1. AlBIn₅P₇ in R3m, #160: PET-MAD-S 1.6 (machine-learned potential) shear modulus (Hill average) 30.97 GPa, Young's modulus (Hill average) 81.38 GPa, elastic constant C11 109.7 GPa, elastic constant C12 58.40 GPa, elastic constant C13 41.69 GPa, elastic constant C33 156.9 GPa
2. gold aluminum tin selenide (AuAlSnSe₄) in I4̄, #82: MACE-MPA-0 (machine-learned potential) shear modulus (Hill average) 12.57 GPa, Young's modulus (Hill average) 33.12 GPa, elastic constant C11 39.67 GPa, elastic constant C12 20.12 GPa, elastic constant C13 27.66 GPa, elastic constant C33 47.88 GPa
3. zirconium chromium nitride (Zr₅CrN₆) in C2/m, #12: SevenNet-0 (machine-learned potential) (remark: not the ground state) shear modulus (Hill average) 74.64 GPa, Young's modulus (Hill average) 203.3 GPa, Poisson's ratio (Hill average) 0.362, longitudinal speed of sound in a polycrystal 7.081 km/s, transverse speed of sound in a polycrystal 3.294 km/s, elastic Debye temperature 483.6 K
4. fcc Sn: MACE-MPA-0 (machine-learned potential) shear modulus (Hill average) 7.49 GPa, Young's modulus (Hill average) 21.43 GPa, energy relative to the I4/mmm structure -14.36 meV/atom, Poisson's ratio (Hill average) 0.430, longitudinal speed of sound in a polycrystal 2.909 km/s, transverse speed of sound in a polycrystal 1.022 km/s; vs lab value: Sn (I41/amd): shear modulus = 20.8 GPa (polycrystal, rolled), Young's modulus = 55 GPa (polycrystal, rolled), transverse speed of sound = 1.67 km/s (polycrystal, 295 K); Sn (beta (white tin), I41/amd): Poisson's ratio = 0.33; Sn (phase not stated): longitudinal speed of sound = 3.32 km/s (plate (bulk) velocity)
5. intermetallic Rh₃Ni₃Cu₂Al₈ in P4/mmm, #123: PET-OMat-S (machine-learned potential) shear modulus (Hill average) 65.05 GPa, Young's modulus (Hill average) 171.4 GPa, elastic constant C11 269.5 GPa, elastic constant C12 62.37 GPa, elastic constant C13 139.4 GPa, elastic constant C33 189.2 GPa
6. Zn4S2SeTe in Ama2: Stillinger-Weber (force field) shear modulus (Hill average) 35.91 GPa, Young's modulus (Hill average) 94.58 GPa, highest zone-centre vibration of the computed cell 429.7 cm⁻¹, energy relative to the I-42m order 13.56 meV/atom, Poisson's ratio (Hill average) 0.317, longitudinal speed of sound in a polycrystal 5.271 km/s
7. yttrium platinum germanide (YPt₂Ge₂) in P4/nmm, #129: PET-OMat-S (machine-learned potential) shear modulus (Hill average) 20.99 GPa, Young's modulus (Hill average) 59.66 GPa, elastic constant C11 143.9 GPa, elastic constant C12 103.4 GPa, elastic constant C13 124.7 GPa, elastic constant C33 159.6 GPa
8. intermetallic TiMo₂ in Fd3̄m, #227: EAM (force field) shear modulus (Hill average) 69.69 GPa, Young's modulus (Hill average) 182.8 GPa, elastic constant C11 251.5 GPa, elastic constant C12 116.3 GPa, elastic constant C44 71.13 GPa, Poisson's ratio (Hill average) 0.311
9. Cd5ZnS4Te2 in P3m1: Stillinger-Weber (force field) shear modulus (Hill average) 29.81 GPa, Young's modulus (Hill average) 77.07 GPa, elastic constant C11 103.9 GPa, elastic constant C12 41.57 GPa, elastic constant C13 40.39 GPa, elastic constant C33 104.7 GPa
10. intermetallic TaTiNbMo₅ in I4mm, #107: PET-OMat-S (machine-learned potential) shear modulus (Hill average) 58.18 GPa, Young's modulus (Hill average) 159.9 GPa, elastic constant C11 286.6 GPa, elastic constant C12 197.0 GPa, elastic constant C13 152.4 GPa, elastic constant C33 324.7 GPa
11. Co₃GeNb₃Si₂ in P6̄, #174: PET-OMat-S (machine-learned potential) shear modulus (Hill average) 90.81 GPa, Young's modulus (Hill average) 235.6 GPa, elastic constant C11 299.6 GPa, elastic constant C12 122.4 GPa, elastic constant C13 159.4 GPa, elastic constant C33 261.1 GPa
12. intermetallic Hf₂Fe₃Ni₄ in C2/m, #12: PET-OMat-S (machine-learned potential) shear modulus (Hill average) 78.79 GPa, Young's modulus (Hill average) 201.1 GPa, Poisson's ratio (Hill average) 0.276, longitudinal speed of sound in a polycrystal 4.828 km/s, transverse speed of sound in a polycrystal 2.684 km/s, elastic Debye temperature 380.4 K
13. magnesium copper gallium selenide (Mg₂CuGaSe₄) in Aem2, #39: PET-MAD-S 1.6 (machine-learned potential) shear modulus (Hill average) 22.13 GPa, Young's modulus (Hill average) 58.44 GPa, highest zone-centre vibration of the computed cell 317.9 cm⁻¹, energy relative to the I-42m order 6.763 meV/atom, Poisson's ratio (Hill average) 0.320, longitudinal speed of sound in a polycrystal 4.418 km/s
14. AsFeP in P2/m, #10: PBEsol shear modulus (Hill average) 140.3 GPa, Young's modulus (Hill average) 333.5 GPa, Poisson's ratio (Hill average) 0.188, longitudinal speed of sound in a polycrystal 7.428 km/s, transverse speed of sound in a polycrystal 4.603 km/s
15. barium strontium oxide (BaSr₂O₃) in C2/m, #12: MACE-MPA-0 (machine-learned potential) shear modulus (Hill average) 47.60 GPa, Young's modulus (Hill average) 118.6 GPa, highest zone-centre vibration of the computed cell 388.7 cm⁻¹, energy relative to the Immm order -1.473 meV/atom, Poisson's ratio (Hill average) 0.246, longitudinal speed of sound in a polycrystal 5.181 km/s
16. lithium lead iodide (Li₂PbI₄) in Imma, #74: r2SCAN shear modulus (Hill average) 8.91 GPa, Young's modulus (Hill average) 23.30 GPa, Poisson's ratio (Hill average) 0.308, longitudinal speed of sound in a polycrystal 2.594 km/s, transverse speed of sound in a polycrystal 1.366 km/s
17. lutetium zinc nitride (Lu₃ZnN) in P4/mmm, #123: SevenNet-0 (machine-learned potential) shear modulus (Hill average) 28.25 GPa, Young's modulus (Hill average) 76.17 GPa, elastic constant C11 124.8 GPa, elastic constant C12 62.36 GPa, elastic constant C13 65.33 GPa, elastic constant C33 116.6 GPa
18. MgBePb2P4 in I-4: PET-OMat-S (machine-learned potential) shear modulus (Hill average) 29.26 GPa, Young's modulus (Hill average) 74.83 GPa, elastic constant C11 78.89 GPa, elastic constant C12 43.83 GPa, elastic constant C13 43.47 GPa, elastic constant C33 88.56 GPa
19. Cd2GeSiN4 in I-4: PET-OMAD-S (machine-learned potential) shear modulus (Hill average) 72.74 GPa, Young's modulus (Hill average) 190.6 GPa, elastic constant C11 248.3 GPa, elastic constant C12 132.2 GPa, elastic constant C13 139.7 GPa, elastic constant C33 194.9 GPa
20. tungsten vanadium phosphide (WV₃P₄) in Pm, #6: PET-OMat-S (machine-learned potential) shear modulus (Hill average) 115.2 GPa, Young's modulus (Hill average) 284.8 GPa, Poisson's ratio (Hill average) 0.236, longitudinal speed of sound in a polycrystal 6.924 km/s, transverse speed of sound in a polycrystal 4.070 km/s, elastic Debye temperature 560.7 K
21. AuInGeSe4 in I-4: WC shear modulus (Hill average) 15.68 GPa, Young's modulus (Hill average) 41.49 GPa, elastic constant C11 54.08 GPa, elastic constant C12 36.26 GPa, elastic constant C13 30.46 GPa
22. intermetallic Zn₃Bi₂ in P3̄m1, #164: MACE-MPA-0 (machine-learned potential) shear modulus (Hill average) 11.85 GPa, Young's modulus (Hill average) 32.59 GPa, elastic constant C11 53.10 GPa, elastic constant C12 35.32 GPa, elastic constant C13 36.57 GPa, elastic constant C33 72.68 GPa
23. La2NiCdO6 in R3, R3 order with 43% unlike pairs: PET-MAD-S 1.6+D3(BJ) (machine-learned potential) shear modulus (Hill average) 40.55 GPa, Young's modulus (Hill average) 111.0 GPa, highest zone-centre vibration of the computed cell 702.0 cm⁻¹, energy relative to the R-3 order with 57% unlike pairs 96.35 meV/atom, Poisson's ratio (Hill average) 0.369, longitudinal speed of sound in a polycrystal 5.256 km/s
24. Au₂HgSSe₃Sn in Cm, #8: PET-OMAD-S (machine-learned potential) shear modulus (Hill average) 11.10 GPa, Young's modulus (Hill average) 30.05 GPa, Poisson's ratio (Hill average) 0.354, longitudinal speed of sound in a polycrystal 2.480 km/s, transverse speed of sound in a polycrystal 1.179 km/s, elastic Debye temperature 134.1 K